Compound & Space group & Theory & Result & experimental value \\
\hline
RuCoAs & F-43m & r2SCAN meta-GGA & density 9.156 g/cm^3; average nearest-neighbor distance 2.401 Å; unit-cell parameter a 5.544 Å; mean Ru-site bond distance (CN = 4) 2.401 Å & - \\
Sr2GeTe4 & P21/m & r2SCAN meta-GGA & density 5.033 g/cm^3; average nearest-neighbor distance 2.808 Å; unit-cell parameter a 7.617 Å; unit-cell edge length b 7.663 Å; lattice parameter c 8.976 Å; ∠(a, c) of the conventional cell 107.2 degrees & - \\
InAgCs2Cl6 double perovskite & - & DFT (PBEsol) & density 4.162 g/cm^3; average nearest-neighbor distance 2.773 Å; unit-cell parameter a 10.38 Å; mean In-site bond distance (CN = 6) 2.532 Å & a = 10.481 Å (cubic double perovskite (elpasolite), powder XRD) \\
ordered Al0.75Ga0.25N & P3m1 & r2SCAN meta-GGA & density 4.028 g/cm^3; average nearest-neighbor distance 1.899 Å; unit-cell parameter a 3.125 Å; lattice parameter c 10.07 Å; mean Al-site bond distance (CN = 4) 1.896 Å & - \\
Ga7N2P3As2 & R3m & r2SCAN meta-GGA & density 4.909 g/cm^3; average nearest-neighbor distance 2.208 Å; unit-cell parameter a 3.727 Å; lattice parameter c 64.01 Å; average Ga-site bond length (first coordination sphere) 2.280 Å & - \\
AlPt2Ti & Fm-3m & r2SCAN meta-GGA & density 12.70 g/cm^3; average nearest-neighbor distance 2.703 Å; unit-cell parameter a 6.241 Å; mean Ti-site bond distance (CN = 8) 2.703 Å & - \\
InCdPdPt & Pmmm & r2SCAN meta-GGA & density 12.64 g/cm^3; average nearest-neighbor distance 2.828 Å; unit-cell parameter a 3.588 Å; unit-cell edge length b 4.373 Å; lattice parameter c 4.426 Å; mean Cd-site bond distance (CN = 12) 2.929 Å & - \\
Nb2Co2GeGa & Pmc21 & r2SCAN meta-GGA & density 8.796 g/cm^3; average nearest-neighbor distance 2.451 Å; unit-cell parameter a 3.771 Å; unit-cell edge length b 7.067 Å; lattice parameter c 6.320 Å; mean Ga-site bond distance (CN = 9) 2.548 Å & - \\